Calculated properties

Within r2SCAN, Ba6YCu3 (P-3m1) is found to have a V/N of 43.9 Å3/atom. Within r2SCAN+D4, S2O3F2 (P1) is found to have a computed minimum direct band gap of 3.99 eV. Within PBE, InAlO3 (C2/m) is found to have a bulk modulus B of 141 GPa. Within r2SCAN, LiTi2Al (Fm-3m) is found to have an E_form of -0.06 eV atom⁻¹. Sr3CuFe2O8 (Pmmm) was studied in r2SCAN, where its density ρ equals 5.61 g/cm³, its formation energy with respect to competing phases equals 14 meV per atom, its energy of cohesion equals 5.13 eV atom⁻¹ and its N(EF) equals 0.09 per eV per atom. Within PBE0, Mg3B4O9 (C2/c) is found to have a V/N of 9.8 Å3/atom. GdCoGa (Pnma) was studied in r2SCAN, where its density ρ equals 8.59 g/cm³, its formation energy with respect to competing phases equals 117 meV per atom, its energy of cohesion equals 4.21 eV atom⁻¹ and its N(EF) equals 0.63 per eV per atom. Within r2SCAN, TiPtAl (P63/mmc) is found to have a density ρ of 9.75 g/cm³, a formation energy with respect to competing phases of 9 meV per atom, an energy of cohesion of 5.64 eV atom⁻¹ and a N(EF) of 0.48 per eV per atom. ThOs2Si2 (I4/mmm) was studied in r2SCAN, where its computed bandgap energy equals 0.00 eV. Within HSE06, CsSnIBr2 (P4/mbm) is found to have a computed minimum direct band gap of 0.85 eV. Experiment gives CsSnIBr2 (alloy, Pm-3m) a band gap of 1.65 eV (optical absorption onset). Within r2SCAN, Ni3O4 (C2/m) is found to have a density ρ of 5.73 g/cm³, an energy of cohesion of 4.58 eV atom⁻¹ and a N(EF) of 0.426 per eV per atom. Within r2SCAN+rVV10, Ta8PdSe (P4/nmm) is found to have a V/N of 17.9 Å3/atom.